First-principles data

wurtz-kesterite Li2ZnGeSe4 by r2SCAN meta-GGA → a-axis length 6.592 angstrom, lattice parameter b 6.886 angstrom, c 10.56 angstrom; vs experiment: a = 6.551, b = 6.859 Å (single crystal, 296 K, single-crystal X-ray diffraction, on the paper's own axes)
BaN3Cl in P21/m by HSE06 hybrid DFT → a-axis length 5.606 angstrom, lattice parameter b 4.525 angstrom, c 7.899 angstrom, ρ_calc 3.631 g/cc, ⟨dNN⟩ 1.920 angstrom, cell angle beta (conventional cell) 101.4 degrees
orthorhombic silver aluminate, Ga incorporated on the Ag sublattice, dopant: Ga, 25% by DFT (PBEsol) → a-axis length 5.232 angstrom, lattice parameter b 6.969 angstrom, c 5.539 angstrom, avg. dopant–NN distance (4 neighbors) 2.312 angstrom, relative change in volume per atom 0.384 %
K2CuNbS4 in Fddd, Zn incorporated on the Cu sublattice, 1-in-4 replacement by r2SCAN meta-GGA → a-axis length 5.554 angstrom, lattice parameter b 13.25 angstrom, c 23.28 angstrom, avg. dopant–NN distance (4 neighbors) 2.371 angstrom, relative change in volume per atom 0.905 %